Simulation summary

With DFT-r2SCAN, we obtain for Zr4Mn3Fe3Ni2 [No. 166] (remark: the magnetic order is undecided) a magnetic moment of 1.14 μB/atom.

Calculations on Zr3O4S2 [No. 139] with DFT-HSE06 yield a computed energy gap of 2.44 eV.

Calculations on GaAl2N3 [No. 44] with DFT-HSE06 yield a computed minimum direct band gap of 4.59 eV. As measured, GaAl2N3 (alloy, P63mc) has a band gap of 4.87 eV (film, optical transmittance and reflectance).

With DFT-r2SCAN, we obtain for the orthorhombic magnesium germanium nitride (110) surface an E_surf of 1.92 J m⁻².

Calculations on the LiSbO2 (010) surface [No. 15] with DFT-r2SCAN yield an IP of 5.20 eV.

Calculations on KSr4GdYAl(BO3)6 [No. 1] with DFT-r2SCAN (remark: the magnetic order is undecided) yield a maximum local moment m_max of 6.89 μB, a μ_0M of 0.21 T and an energy advantage of parallel spin alignment over the best alternative arrangement of 0.0 meV per magnetic atom.

Calculations on SnGe2Si [No. 33] with DFT-HSE06 yield a computed minimum direct band gap of 0.92 eV and a computed band gap in the presence of spin-orbit coupling of 0.81 eV.

Calculations on AuAl [No. 14] with DFT-r2SCAN yield a magnetic moment of 0.00 μB/atom.